Crystal	Symmetry	Case	Method	Remark	Result	observed
Ni₂AgAl₃	No. 65	-	DFT (PBEsol)	without LO-TO splitting	highest phonon wavenumber at q = 0 (without LO–TO splitting) 348 cm-1	-
Pb₃SnSe₄	No. 166	-1% biaxial strain in the (0001) plane	GFN1-xTB (tight binding)	-	average volume per atom 24.8 A^3/atom	-
NaGaAs	C2/m	-1% biaxial strain in the (001) plane	B3LYP	without LO-TO splitting	highest phonon wavenumber at q = 0 (without LO–TO splitting) 263 cm-1	-
ScGaN2	P4/nmm	-	hybrid DFT (HSE06)	-	density ρ 5.689 g/cc; mean distance to the closest neighbouring atom 2.056 Å; a-axis lattice constant 3.128 Å; cell length c 8.513 Å; Ga-site bond length averaged over the 6 nearest neighbours 2.158 Å	-
NaAg₃SiSe₄	No. 215	on the lattice of NaAg3TiSe4	DFT (r2SCAN)	doubtful	orientationally averaged electronic relative permittivity εr,∞ 5.191; mean long-wavelength refractive index 2.278	-
K₂Li₂SnTe₄	No. 42	-	mTASK	-	electron effective mass m* 0.62 m_e	-
Mg4InGaNb2N8	Pm	-	MACE-MPA-0 (machine-learned potential)	-	average volume per atom 13.7 A^3/atom	-
InGa₂BP₄	No. 160	-	PET-OMat-S (machine-learned potential)	-	average volume per atom 19.8 A^3/atom	-
2H-ScCuO2	P63/mmc	-	MS0	-	average volume per atom 13.0 A^3/atom	volume = 12.78 Å³/atom (11 K, diffraction)
GaSc₂Au	No. 225	-	PET-OMAD-S (machine-learned potential)	-	average volume per atom 18.7 A^3/atom	-
CrCu₅	No. 65	-	DFT (r2SCAN)	not the ground state	magnetic moment 0.68 μ_B/atom	-
BaHfN2	I-42d	-	DFT (PBEsol)	-	lowest Γ-point phonon frequency excluding acoustic modes (imaginary reported as negative) 92.72 cm-1; orientationally averaged electronic relative permittivity εr,∞ 6.529; mean long-wavelength refractive index 2.555; extraordinary minus ordinary refractive index -0.126	-
BaSr₃Bi₂In₂S₁₀	No. 8	-	DFT (PBEsol)	-	formation energy -1.29 eV per atom	-
Pb₂HfTiO₆	No. 44	at 8 GPa	DFT (r2SCAN)	-	average volume per atom 13.3 A^3/atom	-
NbWAl	No. 74	-	HSE12s+SOC	-	calculated bandgap 0.00 eV	-
CdBiSbF₈	No. 8	-	DD-RSH-CAM	-	calculated smallest direct gap 8.056 eV	-
Na3LiTe2	P-4m2	-	DFT (LDA)	-	formation energy -0.93 eV per atom	-
BaBO3	P1	at 1.5 GPa	OFR2	-	average volume per atom 14.5 A^3/atom	-
SnPt₂S₂Se₄	No. 8	-	BEEF-vdW	doubtful: it relaxed to a cell whose proportions differ from the given one's by over 8%	formation energy -0.38 eV per atom	-
ZnTlAlS₄	No. 82	-	DFT (PBEsol)	-	electron effective mass m* 0.21 m_e	-
CdHgZn₂S₄	No. 160	-	DFT (r2SCAN)	without LO-TO splitting	highest phonon wavenumber at q = 0 (without LO–TO splitting) 336 cm-1	-
SrRh₂Sb₂	No. 154	-	HSE12s	-	average volume per atom 24.1 A^3/atom	-
Ba2Zn4Bi3P	C222	-	hybrid DFT (HSE06)	-	average volume per atom 26.6 A^3/atom	-
magnesium selenide	No. 160	+3% uniaxial strain along [1-100]	DFT (PBEsol)	-	average volume per atom 26.4 A^3/atom	-